At the MACE-MPA-0 (machine-learned potential) level, InB4N5 [R3m, no. 160] (remark: doubtful: it relaxed to a cell whose proportions differ from the given one's by over 8%; without LO-TO splitting) shows a highest Γ-point phonon frequency of 1128 cm-1.
At the DFT (PBEsol) level, NbSiC2 [P3m1, no. 156] (+0.75% uniaxial strain parallel to [1-100]) shows an average volume per atom of 12.1 Å³ per atom.
At the PET-OMat-S (machine-learned potential) level, InAlN2 [P-4m2, no. 115] shows a compression modulus of 152 GPa.
At the optB88-vdW level, GeSi6C7 [R3m, no. 160] shows an average volume per atom of 11.9 Å³ per atom.
According to DFT (r2SCAN), Sc2GeSiO7 [Cm, no. 8] (remark: doubtful) has a m_h* (harmonic average over directions) of 3.091 m_0.
According to PET-MAD-S 1.6 (machine-learned potential), In8SeSTe6 [Cmm2, no. 35] (+3% uniaxial strain parallel to [001]) has a strain energy of 2.337 meV per atom and a σ (uniaxial, tension positive) of 0.750 GPa.
At the PET-OMAD-S (machine-learned potential) level, WC-type NbN [P-6m2] (on the lattice of WN) shows a G_Hill of 227.5 GPa, an E_Hill of 569.3 GPa, a C11 of 672.8 GPa, a C12 of 258.0 GPa, a C13 of 194.4 GPa and a C33 of 794.5 GPa. Experimentally, unstrained NbN (hexagonal epsilon, P63/mmc) has a shear modulus of 201 GPa (ceramic, 300 K, ultrasonic measurements). Experimentally, unstrained NbN (hexagonal) has a Young's modulus of 480 GPa.
At the DFT (PBEsol) level, Hf2NiCu [Amm2, no. 38] ((010) biaxial strain, ε = +0.8%) shows an average Fermi velocity of 2.144 10⁵ m/s and a strain energy of 1.247 meV per atom.
At the rev-vdW-DF2 level, C [R-3m, no. 166] ((0001) biaxial strain, ε = -2%) (remark: without LO-TO splitting) shows a highest Γ-point phonon frequency of 1698 cm-1. Experiment gives unstrained C (diamond, Fd-3m) a highest zone-centre phonon of 1332 cm⁻¹ (single crystal, Raman).
At the GLLB-SC level, Sr2HfTiO6 [Amm2, no. 38] ((001) biaxial strain, ε = +1.5%) shows an electron band mass of 2.60 m_0.
According to PBE+SOC, a 2D slab of MoReS2Se2 (-0.75% in-plane biaxial strain) has an average DOS within approximately ±0.2 eV of the Fermi level of 0.455 states/eV per atom.
At the PET-OMat-S (machine-learned potential) level, BaSrF4 [Pmn2_1, no. 31] (shear strain of +2.4% between the [010] and [100] directions) shows a strain energy of 0.796 meV per atom and a τ of 0.612 GPa.
According to DFT (PBEsol), FeNi3B4 [Cm] (+1.5% shear strain between [010] and [001]) has a net spin moment of 0.05 μB/atom.
At the MACE-MPA-0+D3(BJ) (machine-learned potential) level, K2SeBr6 [Fm-3m, no. 225] (-1% uniaxial strain parallel to [110]) shows a strain energy of 0.214 meV per atom and a σ (uniaxial, tension positive) of -0.223 GPa.
At the DFT (LDA) level, HfSiO4 [Cmmm, no. 65] shows an average volume per atom of 9.9 Å³ per atom. Measurements on HfSiO4 (I41/amd) find a volume of 10.73 Å³/atom (diffraction).
According to DFT (PBE), MnSnN2 [C2/m, no. 12] ((010) biaxial strain, ε = +2.4%) has a longest N bond length in the first coordination shell of 2.368 Å and a strain along the (010) plane normal of -1.317 %.